Calculated properties

formula	symmetry	case	theory	remark	result	measured
AlIn$_3$As$_2$Sb$_2$	Amm2	-	PET-OMat-S (machine-learned potential)	without LO-TO splitting	top zone-centre optical mode 311 cm^-1	-
SnInPd	P4mm	at 4 GPa	vdW-DF-cx	-	electronic DOS in a window of about ±0.2 eV centered on the Fermi energy 0.420 states/eV per atom	-
Pb$_2$Zn$_2$SbPAs$_2$	P1	-	DFT-PBEsol	-	atomic volume 27.0 Å³/atom	-
RuV$_{10}$	C2/m	-	DFT-PBEsol	-	calculated bandgap 0.00 eV	-
Al$_2$PdF$_8$	C2/m	-	rev-vdW-DF2	doubtful	unit cell dimension a 10.84 angstrom; lattice constant b 5.762 angstrom	-
D022 NbAl3	I4/mmm	-2% biaxial strain in the (110) plane	revTPSS	-	atomic volume 15.2 Å³/atom	-
Au$_2$Na$_2$Rb$_2$SbP	Pm	-	PET-MAD-S 1.6+D3(BJ) (machine-learned potential)	-	compression modulus 27 GPa	-
CdZnSr$_4$Si$_4$O$_2$S$_{12}$	P$\bar{4}$	+3% uniaxial strain along [100]	DFT-HSE06	-	lattice parameter c 6.178 angstrom; calculated density 3.121 g/cc; average nearest-neighbor distance 2.183 angstrom; shortest Si–neighbor distance in the first coordination shell 1.673 angstrom; longest Si–neighbour distance in the first coordination sphere 1.675 angstrom; mean lateral strain ε$_{lat}$ -0.806 %	-
NpRh2Ge2	I4/mmm	+4.5% uniaxial strain along [001]	DFT-PBEsol	-	mean lateral strain ε$_{lat}$ -1.227 %	-
K2Pd	P6/mmm	-	rMS-RPBEl	-	E$_f$ 0.38 eV/atom	-
MnNi6Zn	P-6m2	-	MACE-MPA-0 (machine-learned potential)	without LO-TO splitting	top zone-centre optical mode 270 cm^-1	-
Co₄CuRhAl₂	Cmmm	-	DFT-PBEsol	-	calculated density 8.287 g/cc; average nearest-neighbor distance 2.515 angstrom; unit cell dimension a 5.100 angstrom; lattice constant b 7.081 angstrom; lattice parameter c 5.062 angstrom; mean bond length between the Rh site and its 12 nearest neighbours 2.532 angstrom	-
Co$_2$N	P$\bar{3}$1m	-	PET-OMat-S (machine-learned potential)	-	atomic volume 9.0 Å³/atom	Co2N (Pnnm): volume = 9.52 Å³/atom (diffraction)
Al$_2$MoTi$_3$	P4/mmm	at 4 GPa	DFT-HSE06	doubtful: the run may have ended in a false, metastable or unconverged electronic or spin state	electronic DOS in a window of about ±0.2 eV centered on the Fermi energy 0.334 states/eV per atom	-
GaNaCl$_3$Br	Cm	Cm order with 44% unlike pairs	MACE-MPA-0 (machine-learned potential)	doubtful: it relaxed to a cell whose proportions differ from the given one's by over 8%	max. Γ phonon freq. (computed cell) 365.9 cm^-1; energy relative to the ordered P1 structure -3.736 meV per atom	-
PdCs$_2$TeO$_6$	P$\bar{3}$m1	-	DFT-HSE06	-	calculated E$_g$ (direct) 4.133 eV	-